Computed values

crystal, space group, theory, mean atomic volume [A^3/atom], experiment
lanthanum neptunium tantalum nitride (La₂NpTaN₆), P2₁/c, DFT-r2SCAN, 13.9, -
intermetallic LaMg₃Pd₂, C2/m, DFT-r2SCAN, 22.0, -
calcium manganese telluride (CaMnTe₂), P3̄m1, r2SCAN+rVV10, 28.2, -
CrMnAu2, I-4m2, DFT-r2SCAN, 16.1, -
Fr2HoAgBr6, Fm-3m, r2SCAN+rVV10, 34.8, -
thallium terbium tungsten oxide (TlTbW₂O₈), C2/c, DFT-r2SCAN, 13.4, -
Cs2CaYbSb2, P-4m2, r2SCAN+rVV10, 42.1, -
K3CrF6, Fm-3m, r2SCAN+U, 16.6, -
CDy₅Si₃, P6₃/mcm, DFT-r2SCAN, 22.0, -
BaNi2In2, C2/m, DFT-r2SCAN, 22.8, -
radium magnesium arsenide (Ra₂MgAs₂), Ibam, r2SCAN+rVV10, 33.8, -
intermetallic V₂Co₂Ir, P4/mbm, DFT-r2SCAN, 12.1, -
nickel rhodium boride (Ni₃RhB₂), C2/m, DFT-r2SCAN, 10.0, -
intermetallic TiRh₆Ga, P4/mmm, DFT-r2SCAN, 13.9, -
intermetallic La₃AgIn₂, P4/mmm, DFT-r2SCAN, 29.8, -
Ca5Mg2Zn2Ga, P4/mbm, DFT-r2SCAN, 28.4, -
CuS₅Sr₂Te, Cmc2₁, DFT-r2SCAN, 23.4, -
rubidium silver uranium sulfide (Rb₂Ag₂US₄), C2/m, r2SCAN+rVV10, 25.2, -
La6In2ON, Fm-3m, r2SCAN+rVV10, 26.3, -
actinium platinum oxide (Ac₃PtO₆), P2/m, DFT-r2SCAN, 16.9, -
As₂CaFeO₇, P2₁/c, r2SCAN+U, 13.5, -
CoGeHY, P4/nmm, DFT-r2SCAN, 14.0, -
intermetallic Pd₃Cu₂Al, Cmmm, DFT-r2SCAN, 13.4, -
intermetallic MgIn₆Bi, C2/m, DFT-r2SCAN, 28.7, -
intermetallic Sc₃Ag₂Zn₄, C2/m, DFT-r2SCAN, 17.8, -
Ba4AgGa5Se12, P-4, r2SCAN+rVV10, 27.8, -
TlNpS2F, P21/m, r2SCAN+rVV10, 25.8, -
CeRuSi2, P21/m, DFT-r2SCAN, 18.5, -
ordered SrW₀.₅Mo₀.₅O₃, P2₁/c, r2SCAN+U, 13.0, -
thallium manganese neptunium telluride (TlMnNpTe₃), P2₁/m, r2SCAN+rVV10, 34.5, -
Zr3TiAs2, Immm, DFT-r2SCAN, 18.8, -
CuPO₃F·2H₂O, P2₁/c, r2SCAN+U+rVV10, 10.0, "volume = 10.51 Å³/atom (293 K, diffraction)"